When the Mg-Lu-Sc-In compound MgLuScIn (space group F-43m) is calculated with rev-vdW-DF2, the atomic volume is 23.4 Å^3/atom.
We ran HSE06+D3(BJ) on trigonal selenium and found that its theoretical lowest direct band-gap energy E_dir is 1.697 eV. Experiment gives Se (P3121) a smallest direct gap of 1.95 eV (at an unstated temperature).
When hafnium tin sulfide (Hf3SnS8) (space group P2) is calculated with r²SCAN, the electron band mass is 0.61 m₀.
When magnesium zinc oxide (MgZn2O3) (space group I-4m2) (+1% biaxial strain in the (001) plane) is calculated with RS-DDH, the theoretical lowest direct band-gap energy E_dir is 3.760 eV. In experiments on MgZn2O3 (alloy, P63mc), the band gap is 3.99 eV (film, optical transmission).
When the Ce-Pd-Ga compound CePdGa6 (space group P4/mmm) is calculated with optPBE-vdW, the atomic volume is 19.4 Å^3/atom.
We ran TPSS on half-Heusler CoMnTe (-1.5% uniaxial strain along [111]) and found that its DOS within ~0.2 eV of E_F is 0.430 states/eV per atom, its avg. Fermi velocity v_F is 4.543 10⁵ m/s, its spin polarization near the Fermi level is 99.89 % and its maximum local spin moment is 3.576 Bohr magnetons.
When HgPb3Se2Te2 (space group R-3m) is calculated with rev-vdW-DF2 (remark: doubtful: the gap is so narrow that the bands may be inverted), the electron band mass is 0.16 m₀.
We ran LDA on ordered PbGeS0.5Te1.5 (space group R3m) and found that its atomic volume is 27.2 Å^3/atom.
When Ca3BaSbTe2Cl (space group Immm) is calculated with HSE, the E_form is -1.76 eV/atom.
When the Mg-Zn-In compound Mg4Zn3In (space group P4/mmm) is calculated with HSE, the lowest q = 0 optical phonon frequency ν_opt (minus sign if imaginary) is 74.36 1/cm.
When AuAg2Zn (space group P4/mmm) is calculated with MN12-SX, the theoretical band gap is 0.00 eV.
When strontium nickel silicide (Sr2NiSi3) (space group Pmm2) is calculated with LDA, the E_form is -0.56 eV/atom.
When 1T-SiTe2 (space group P-3m1) (-1% uniaxial strain along [11-20]) is calculated with HSE06+D3(BJ), the atomic volume is 25.3 Å^3/atom.
When vanadium platinum oxide (VPtO4) (space group I41md) is calculated with GGA-PBEsol (remark: not the ground state; without LO-TO splitting), the maximum zone-center phonon frequency (no LO-TO splitting) is 712 1/cm.
We ran LDA on the Cu-In compound Cu2In (space group Cmcm) and found that its atomic volume is 14.1 Å^3/atom.
We ran r²SCAN on digallium tritelluride (space group I41md) (-1.5% biaxial strain in the (001) plane) and found that its strain perpendicular to the (001) plane is 0.669 %.
We ran PET-OMAD-S (machine-learned potential) on Ga2InP2Sb (space group Imm2) (remark: without LO-TO splitting) and found that its maximum zone-center phonon frequency (no LO-TO splitting) is 328 1/cm.
We ran optB86b-vdW on the Hf-Pt-Ag compound HfPtAg2 (space group I4/mmm) and found that its theoretical band gap is 0.00 eV.
We ran r²SCAN on Sn2GeSi5 (space group P-42m) (+1.5% uniaxial strain along [110]) and found that its mean transverse strain ε_trans is -0.313 %.
When ordered Si0.5Ge0.5 (space group P63/mmc) is calculated with LDA, the atomic volume is 17.3 Å^3/atom.
We ran GGA-PBEsol on rubidium mercury scandium fluoride (RbHgScF6) (space group P312) (+1.2% uniaxial strain along [11-20]) and found that its static ε_r is 8.0.
When beta-AuTi3 (space group Pm-3n) is calculated with PBEsol+SOC, the atomic volume is 16.0 Å^3/atom. Measurements on AuTi3 (Pm-3n) find a volume of 16.54 Å³/atom (diffraction).
When lithium iron fluoride (LiFeF6) (space group P312) (on the lattice of LiRuF6) is calculated with DD-PBE0, the theoretical band gap is 5.33 eV.
We ran r²SCAN on barium scandium zinc selenide (BaSc2ZnSe5) (space group I4/mcm) and found that its atomic volume is 23.4 Å^3/atom.